PET-OMAD-S (machine-learned potential) gives ordered Si₀.₅Ge₀.₁₂₅Sn₀.₃₇₅ (Cmm2, no. 35) (biaxially strained by +0.8% in the (001) plane) a volume of 25 A^3/atom.

PET-OMat-S (machine-learned potential) predicts that ScNbNi₂ (Pm, no. 6) (uniaxially strained by +1.2% along [100]) has an energy difference ΔE with respect to the unstrained lattice of 0.487 meV per atom and a uniaxial normal stress (compression negative) of 0.504 GPa.

GGA-PBE gives CoCuAl (Pm, no. 6) (pressurized to 2.5 GPa) a D(E) averaged from about 0.4 eV below to about 0.4 eV above EF of 0.819 states/eV per atom, a spin polarization ratio near the Fermi energy of -39.48 % and a largest single-site spin moment (m_max) of 0.998 μB.

DFT-LDA predicts that ordered HgTe₀.₇₅Se₀.₂₅ (P4̄3m, no. 215) has a formation energy of -0.2 eV per atom.

MACE-MPA-0 (machine-learned potential) predicts that ordered Mg₀.₅Zn₀.₅SnO₃ (R3, no. 146) (biaxially strained by -1.2% in the (0001) plane) has an energy difference ΔE with respect to the unstrained lattice of 3.556 meV per atom and a mean in-plane normal stress in the tension-positive convention of -4.072 GPa.

HSE06@PBE predicts that Sb₂Se₂Te (R3̄m, no. 166) (+3% biaxial strain parallel to (0001), zero out-of-plane strain) has a calculated smallest valence-to-conduction band gap at the same k-point of 0.566 eV.

PBEsol0 predicts that C (Fd-3m) has a calculated bandgap of 5.9 eV. Experimentally, C (Fd-3m) has a band gap of 5.5 eV (diamond, 300 K).

GGA-PBE gives ordered In₀.₅Ga₀.₅P₀.₅Sb₀.₅ (P3m1, no. 156) (biaxially strained by +1.6% in the (0001) plane) a D(E) averaged from about 0.2 eV below to about 0.2 eV above EF of 0.157 states/eV per atom, an average electron speed at the Fermi level of 3.342 10⁵ m/s, an energy difference ΔE with respect to the unstrained lattice of 4.023 meV per atom and a mean in-plane normal stress in the tension-positive convention of 1.429 GPa.

GGA-PBEsol gives a sheet of Ge2CrWTe6 a vacuum work function of 4.6 eV.

r2SCAN+D3(BJ)-ATM predicts that Cs₃Sb (Fm3̄m, no. 225) (pressurized to 2 GPa) has a calculated smallest valence-to-conduction band gap at the same k-point of 1.508 eV. Experimentally, Cs3Sb (alloy, Fd-3m) at ambient pressure has a band gap of 1.6 eV (300 K).

PBE0 gives AgFeC2O6 (R-3) (-3% uniaxial strain along [0001], other dimensions held) (remark: not the ground state) a largest single-site spin moment (m_max) of 4.114 μB.

GGA-PBEsol gives CaV2O6 (C2/m) (-1% uniaxial strain along [001]) a unit-cell parameter a of 10.35 Å, a b-axis lattice constant of 3.638 Å, a length of lattice vector c of 7.089 Å, a crystal density of 3.037 g/cm^3, an average nearest-neighbour interatomic distance of 1.774 Å and a minimum distance from O to its nearest neighbors of 1.623 Å. Experiment gives CaV2O6 (C2/m) a = 10.063, b = 3.674, c = 7.04 Å (powder, synchrotron X-ray diffraction, on the paper's own axes).